First-principles data

When ordered Ba0.5Sr0.5HfO3 [P4/mmm, no. 123] (+1.2% [110] uniaxial strain) is calculated with DFT-PBEsol, the electron effective mass is 0.47 m₀. In experiments on Fe (α, bcc, Im-3m), the saturation moment per atom is 2.216 μB. We ran DFT-PBEsol on iron [Fm-3m, no. 225] (remark: doubtful) and found that its total magnetic moment per atom is 0.42 μ_B/atom. We ran DFT (LDA) on MnPtNi2 [Cmmm, no. 65] (remark: not the ground state) and found that its total magnetic moment per atom is 1.24 μ_B/atom. When ordered MgZr0.5Ti0.5O3 [Fm-3m, no. 225] is calculated with vdW-DF, the electron effective mass is 0.29 m₀. When ordered GaSe0.75S0.25 [P3m1, no. 156] (biaxially strained by +2% in the (0001) plane) is calculated with PBE+D3(BJ), the ε⊥ (normal to the (0001) plane) is -1.317 %. When RuCuAl4 [Cmmm, no. 65] (biaxially strained by +2% in the (100) plane) is calculated with DFT (LDA), the density of states N(E) averaged over approximately EF ± 0.2 eV is 0.297 states/eV per atom, the strain energy is 7.669 meV atom⁻¹ and the average in-plane stress (σxx + σyy)/2 (tensile > 0) is 4.414 GPa. We ran PET-OMAD-S (machine-learned potential) on ordered Sn0.625Si0.375 [P3m1, no. 156] and found that its E_form is 0.17 eV per atom. When PbSiCSn [R3m, no. 160] is calculated with r2SCAN+rVV10, the E_form is 0.18 eV per atom. When Mg2SnSiN4 [I-4] is calculated with DFT (LDA), the reciprocal of the direction-averaged inverse hole effective mass is 1.042 m₀. When ordered Ge0.5Si0.5O2 [Cmmm, no. 65] (biaxially strained by +3% in the (001) plane, cell otherwise fixed) is calculated with DFT-PBEsol (remark: without LO-TO splitting), the ω_max(Γ) is 802 cm-1. When ordered W0.5Mo0.5GeSi [P4/mmm, no. 123] is calculated with DFT-PBEsol, the E_form is -0.31 eV per atom. When TiReS2Se2 [P3m1, no. 156] is calculated with DFT-r2SCAN (remark: doubtful), the density of states N(E) averaged over approximately EF ± 0.4 eV is 0.453 states/eV per atom and the spin polarization around the Fermi energy is 33.04 %. We ran PET-MAD-S 1.6+D3(BJ) (machine-learned potential) on 3C-SiC [F-43m] (+0.75% uniaxial strain along [110]) and found that its strain energy is 0.708 meV atom⁻¹ and its tension-positive uniaxial stress is 3.049 GPa. We ran PET-OMat-S (machine-learned potential) on Ru4PdNi3Si4 [Pm, no. 6] and found that its E_form is -0.44 eV per atom. We ran r2SCAN+D3(BJ)-ATM on SnZrNb2S8 [P3m1, no. 156] and found that its E_form is -1.20 eV per atom. We ran DFT-PBEsol on ZnMnS2 [R3m, no. 160] (remark: not the ground state; doubtful: the gap is so narrow that the bands may be inverted) and found that its electron effective mass is 2.92 m₀. We ran GLLB-SC on In2Hf2O7 [C2/m, no. 12] (at a pressure of 5 GPa) and found that its calculated E_gap is 5.07 eV. We ran DFT-PBE on AuIn2 [R3m, no. 160] (+0.75% [0001] uniaxial strain) and found that its density of states N(E) averaged over approximately EF ± 0.2 eV is 0.440 states/eV per atom, its mean Fermi speed is 10.56 10⁵ m/s, its strain energy is 0.181 meV atom⁻¹ and its tension-positive uniaxial stress is 0.187 GPa. We ran DFT (LDA) on HFeSe2 [Pnnm, no. 58] (biaxially strained by +4.5% in the (100) plane) and found that its maximum distance from Se to its first-shell neighbors is 1.705 Å and its ε⊥ (normal to the (100) plane) is -4.212 %. We ran SevenNet-0 (machine-learned potential) on Sr2PbSnO6 [P4/mmm, no. 123] and found that its minimum optical phonon frequency ω_min at the Γ point (imaginary modes negative) is -85.38 cm-1. We ran DFT-PBEsol on Na6SiWO8 [P2, no. 3] and found that its E_form is -2.06 eV per atom. When CsAu [Pm-3m] is calculated with DFT (LDA), the reciprocal of the direction-averaged inverse hole effective mass is 0.098 m₀. When Si2CGe [R3m, no. 160] (+3% strain along [0001], no Poisson relaxation) is calculated with r2SCAN+rVV10, the density of states at the Fermi level is 0.189 states/eV per atom, the mean Fermi speed is 7.222 10⁵ m/s, the strain energy is 12.17 meV atom⁻¹ and the tension-positive uniaxial stress is 8.216 GPa. When Ag2FBr [P4/nmm, no. 129] is calculated with DFT-PBE (remark: doubtful), the density is 6.170 g/cm^3, the average distance from each atom to its closest neighbor is 2.355 Å, the a-axis length is 3.984 Å and the length of lattice vector c is 10.67 Å. When ordered Ge0.125Si0.875 [Amm2, no. 38] (+0.5% [001] uniaxial strain) is calculated with CHGNet 0.3.0 (machine-learned potential), the volume per atom is 20.9 Å^3/atom. When HfVO4 [P-4m2] is calculated with PET-OMat-S (machine-learned potential) (remark: without LO-TO splitting), the ω_max(Γ) is 670 cm-1. We ran PET-OMat-S (machine-learned potential) on MnNiAsBr [P3m1] (at 8 GPa) and found that its volume per atom is 15.3 Å^3/atom. When NaSbF6 [Fm-3m] is calculated with DFT-PBEsol (remark: doubtful), the reciprocal of the direction-averaged inverse hole effective mass is 5.285 m₀. As measured, unstrained RbO3Cl (R3m) has a volume of 17.51 Å³/atom (diffraction). We ran DFT-PBE on RbO3Cl [R3m] (-0.8% uniaxial strain along [1-100]) and found that its volume per atom is 19.6 Å^3/atom. As measured, unstrained WS2 (C7, P63/mmc) has a density of 7.5 g/cm³. As measured, unstrained WS2 (tungstenite, P63/mmc) has a = 3.18 Å. We ran PBE+D3(BJ) on tungsten disulfide [P63/mmc, no. 194] (-1.5% [1-100] uniaxial strain) and found that its a-axis length is 3.121 Å, its length of lattice vector c is 12.15 Å, its density is 7.960 g/cm^3, its average distance from each atom to its closest neighbor is 2.396 Å, its shortest bond length from W to its first coordination sphere is 2.396 Å and its maximum distance from W to its first-shell neighbors is 2.408 Å. Experimentally, unstrained CuInO2 (delafossite, R-3m) has a = 3.292, c = 17.388 Å. When delafossite CuInO2 [R-3m] (+0.75% biaxial strain in the (0001) plane) is calculated with DFT-PBE, the a-axis length is 3.385 Å, the length of lattice vector c is 17.39 Å, the density is 6.074 g/cm^3, the average distance from each atom to its closest neighbor is 1.938 Å, the shortest bond length from O to its first coordination sphere is 1.844 Å and the maximum distance from O to its first-shell neighbors is 1.844 Å. When WMoNi3Al7 [P312, no. 149] is calculated with MACE-MPA-0 (machine-learned potential), the bulk modulus is 135 GPa.